DFT results

1. Sb₂STe₂ (space group R3m, no. 160), freestanding sheet, 2-layer: BLYP (remark: doubtful) IP 3.96 eV
2. HfSe2 (space group P21/c), (001) surface, 13.2 Å film: DFT-PBEsol IP 5.41 eV
3. HfZrS4 (space group C2/m), sheet, 2 layers: DFT-PBE IP 6.35 eV
4. magnesium telluride (MgTe) (space group P6₃mc, no. 186), (101̄0) surface, thickness t = 12.0 Å: vdW-DF-cx IP 5.46 eV
5. ordered AlP₀.₅As₀.₅ (space group Pmn2₁, no. 31), (110) surface, thickness t = 13.6 Å: DFT-PBE IP 5.30 eV
6. Na₂LiN₃O₆ (space group Imm2, no. 44), (010) surface, thickness t = 15.4 Å: revPBE IP 4.79 eV
7. LaTeF (space group P4/nmm, no. 129), (100) surface, thickness t = 10.6 Å: DFT-HSE06 IP 4.63 eV
8. indium gallium aluminum nitride (InGaAl₂N₄) (space group P3m1, no. 156), (112̄0) surface, thickness t = 4.9 Å: HSE06@PBE IP 6.13 eV
9. magnesium tin oxide (MgSn₅O₆) (space group Pmm2, no. 25), freestanding sheet, 1 layer thick: r2SCAN+D3(BJ) (remark: doubtful) IP 5.74 eV
10. gallium selenide (GaSe) (space group P6̄m2, no. 187), freestanding sheet, 1 layer thick: HSE06@PBE IP 6.32 eV; vs expt.: GaSe (P-6m2): ionisation energy = 5.4 eV (ultraviolet photoemission in ultrahigh vacuum)
11. SiO₂, (010)-oriented film, with a thickness of about 9 Å: DFT (LDA) IP 6.93 eV
12. ordered Mg₀.₂₅Cd₀.₇₅O (space group Amm2, no. 38), (010) surface, thickness t = 12.9 Å: DFT (LDA) IP 5.89 eV
13. Ge₅Si₂C (space group P3m1, no. 156), (112̄0) surface, thickness t = 3.8 Å: DFT-PBEsol IP 4.96 eV
14. 3R-MoSe₂ (space group R3m, no. 160), freestanding sheet, 3-layer: TPSS (remark: doubtful) IP 5.03 eV
15. SiC (space group P-6m2), (11-20) surface, 7.7 Å film: DFT-PBEsol IP 5.27 eV; vs expt.: SiC (phase not stated): ionisation energy = 6.46 eV (p-type; sum of electron affinity and band gap)
16. InSb₃Te₆ (space group Cm, no. 8), freestanding sheet, 1 layer thick: r2SCAN+D3(BJ) (remark: doubtful) IP 5.17 eV